Q: What does LDA+SOC give for TiMnAs in No. 189 (↑↑ spin arrangement) (remark: doubtful: the average over energy may be far from the value at the Fermi level itself, and can even change the other way)?
A: The density of states within about 0.2 eV of the Fermi energy is 0.775 states/eV per atom.

Task: estimate the HSE06+D3(BJ) result for ZrSnPtSe6 in R3 (at 1 GPa).
Answer: theoretical direct band gap 1.628 eV

Task: estimate the r2SCAN+rVV10 result for PbBi<sub>2</sub>S<sub>4</sub> in No. 166.
Answer: theoretical direct band gap 1.059 eV

Q: What does DFT-HSE06 give for Hf<sub>2</sub>Ti<sub>2</sub>N in No. 65?
A: The density of states within about 0.2 eV of the Fermi energy is 0.346 states/eV per atom.

Task: estimate the DFT-HSE06 result for TiMoInC in P63mc.
Answer: theoretical E<sub>g</sub> 0.00 eV

Task: estimate the DFT-HSE06 result for InGa<sub>3</sub>SbAs<sub>3</sub> in No. 156.
Answer: theoretical E<sub>g</sub> 0.33 eV

Q: What does mBEEF give for Cd<sub>2</sub>Al<sub>3</sub>GaTe<sub>8</sub> in No. 5 (remark: doubtful: it includes the strain energy of another functional's geometry)?
A: The ΔH<sub>f</sub> is -0.55 eV per atom.

Q: What does DFT-PBEsol give for In4AlP2Sb3 in C2?
A: The volume per atom is 23.3 A^3/atom.

Task: estimate the DFT-PBEsol result for MgCu<sub>2</sub>SiSSe<sub>3</sub> in No. 1 (P1 site ordering, fraction of unlike pairs = 50%).
Answer: volume per atom 20.7 A^3/atom

Task: estimate the WC result for Ag<sub>3</sub>SbTe<sub>4</sub> in No. 12 (remark: doubtful: it includes the strain energy of another functional's geometry).
Answer: ΔH<sub>f</sub> 0.01 eV per atom

Task: estimate the DFT-PBEsol result for Co3GeSi in Cmcm (spins ferromagnetic).
Answer: volume per atom 11.6 A^3/atom

Task: estimate the DFT-PBEsol result for CsPrCdSe<sub>3</sub> in No. 63 (biaxial ε<sub>∥</sub> = -3%, (001) plane) (remark: doubtful).
Answer: energy difference ΔE with respect to the unstrained lattice 10.14 meV/atom

Q: What does PET-OMat-S (machine-learned potential) give for KBaSb in No. 189 (remark: without LO-TO splitting)?
A: The top zone-centre optical mode is 147 cm^-1.

Task: estimate the PET-OMAD-S (machine-learned potential) result for BaCaAg<sub>2</sub>As<sub>2</sub> in No. 164.
Answer: volume per atom 24.0 A^3/atom

Q: What does r2SCAN+rVV10 give for TaTe<sub>2</sub> in No. 194?
A: The density of states within about 0.4 eV of the Fermi energy is 0.582 states/eV per atom.

Task: estimate the optPBE-vdW result for CdHg2Te3 in F222.
Answer: theoretical E<sub>g</sub> 0.00 eV

Q: What does DFT-PBEsol give for Au<sub>3</sub>Ag<sub>4</sub>Co<sub>2</sub>In<sub>3</sub> in No. 156?
A: The volume per atom is 17.0 A^3/atom.

Q: What does DFT-r2SCAN give for Au<sub>2</sub>Al in No. 194?
A: The cell parameter a is 4.514 Å, the c-axis lattice parameter is 5.628 Å, the ρ<sub>calc</sub> is 14.07 g/cm³ and the average nearest-neighbor distance is 2.676 Å.

Q: What does DD-RSH-CAM+SOC give for YCuSnS3 in P21/m (+3% biaxial strain in the (001) plane)?
A: The theoretical E<sub>g</sub> is 2.33 eV.

Task: estimate the rev-vdW-DF2 result for TiMnIr<sub>6</sub> in No. 187.
Answer: density of states within about 0.2 eV of the Fermi energy 0.772 states/eV per atom, spin polarisation of the electronic states near the Fermi level 37.60 % and largest single-site spin moment (m<sub>max</sub>) 1.838 Bohr magnetons

Q: What does DFT-r2SCAN give for Cu<sub>3</sub>AsS<sub>4</sub> in No. 215 (biaxial ε<sub>∥</sub> = -0.8%, (001) plane)?
A: The theoretical E<sub>g</sub> is 0.00 eV.
As measured, unstrained Cu3AsS4 (phase not stated) has a band gap of 1.24 eV (298 K).

Q: What does DFT-HSE06 give for Zn<sub>5</sub>CdGeO<sub>8</sub> in No. 71?
A: The threshold energy for strong absorption (10 per micrometer) is 4.661 eV, the reflectivity at 589 nm is 10.25 %, the n(589 nm) is 1.942, the k (589 nm) is 0.000, the n(193 nm) is 2.210 and the k (193 nm) is 0.432.

Task: estimate the HSE06+D3 result for ZrSn<sub>2</sub>S<sub>4</sub>Se<sub>2</sub> in No. 8 ([010] axis strained uniaxially by +1.6%).
Answer: theoretical direct band gap 1.823 eV, directionally averaged hole effective mass (harmonic mean) 0.452 m_0, energy difference ΔE with respect to the unstrained lattice 2.421 meV/atom and applied uniaxial stress (σ > 0 for tension) 1.785 GPa

Task: estimate the LDA+U result for Cs<sub>2</sub>UO<sub>2</sub>Cl<sub>4</sub> in No. 12 (biaxial ε<sub>∥</sub> = +2.25%, (001) plane) (remark: doubtful).
Answer: effective mass of electrons 8.20 m_0

Q: What does MACE-MPA-0 (machine-learned potential) give for B<sub>5</sub>PAs<sub>3</sub>Sb in No. 160?
A: The volume per atom is 14.3 A^3/atom.

Q: What does TPSS give for Ti<sub>3</sub>NiRh<sub>2</sub> in No. 123?
A: The density of states within about 0.2 eV of the Fermi energy is 1.291 states/eV per atom.

Q: What does HSEsol give for RbKNaCuF6 in F-43m?
A: The theoretical E<sub>g</sub> is 3.80 eV.

Q: What does r2SCAN+rVV10 give for Co<sub>3</sub>Al<sub>4</sub> in No. 139?
A: The volume per atom is 12.5 A^3/atom.

Task: estimate the optB88-vdW result for C<sub>5</sub>H<sub>13</sub>Cl<sub>3</sub>N<sub>2</sub>Zn in No. 4 (remark: doubtful).
Answer: directionally averaged hole effective mass (harmonic mean) 3.876 m_0

Q: What does DFT-PBEsol give for La<sub>6</sub>GeSb<sub>2</sub> in No. 38?
A: The volume per atom is 30.3 A^3/atom.

Task: estimate the DFT-r2SCAN result for Sc3Ru2Pt in P4/mmm.
Answer: volume per atom 16.8 A^3/atom

Task: estimate the Buckingham (force field) result for anatase TiO2 in I41/amd (-1% biaxial strain in the (001) plane).
Answer: volume per atom 11.2 A^3/atom
Experiment gives unstrained TiO2 (I41/amd) a volume of 11.36 Å³/atom (diffraction).